First-principles data

MnSi2 (Fm-3m) was studied in DFT-PBEsol, where its net magnetization equals 0.5 μB per atom.

SnGeSi2O8 (P2/m) was studied in BLYP, where its theoretical minimum direct band gap equals 1.807 eV.

BaFe2PAs (I4mm) was studied in WC (remark: doubtful: it includes the strain energy of another functional's geometry), where its heat of formation equals -0.7 eV per atom.

Rh2Ir (Immm) was studied in vdW-DF-cx, where its heat of formation equals 0.0 eV per atom.

Within DFT-r2SCAN, kesterite AgCuZnSnSe4 is found to have an a of 5.835 angstrom, a c lattice constant of 11.59 angstrom, a ρ of 5.651 g cm⁻³ and an average distance from each atom to its closest neighbor of 2.476 angstrom.

Within MS-PBEl, Cs2NaScH6 (Fm-3m) is found to have a theoretical band gap of 3.6 eV.

Rb2TaCl6 (Fm-3m) was studied in DFT (LDA), where its heat of formation equals -1.9 eV per atom. When Rb2TaCl6 (phase not stated) is measured, the formation enthalpy is -1669 kJ/mol, or -1.922 eV/atom (single crystal, 298 K).

Within DFT-PBEsol, LaTe2 (C2/m) (+0.75% uniaxial deformation along [100]) (remark: without LO-TO splitting) is found to have a top zone-centre optical mode of 151 cm-1.

MgCd2SeSTe (Cm) ((001) biaxial strain, ε = +1%) was studied in vdW-DF2, where its theoretical band gap equals 0.7 eV.

Within DFT-r2SCAN, Ni2CuAl (I4/mmm) ((001) biaxial strain, ε = -0.5%) is found to have an a of 3.715 angstrom, a c lattice constant of 6.504 angstrom, a ρ of 7.693 g cm⁻³, an average distance from each atom to its closest neighbor of 2.469 angstrom, a d_min(Al–first shell) of 2.469 angstrom and a maximum distance from Al to its first-shell neighbors of 2.627 angstrom.

Within DFT-PBEsol, Cd2Zn3S5 (I-4m2) is found to have a mean atomic volume of 21 Å3/atom.

β-Li3Sb ((001) biaxial strain, ε = +2%) was studied in DFT-r2SCAN, where its mean atomic volume equals 18 Å3/atom. Measurements on unstrained Li3Sb (Fm-3m) find a volume of 17.64 Å³/atom (diffraction).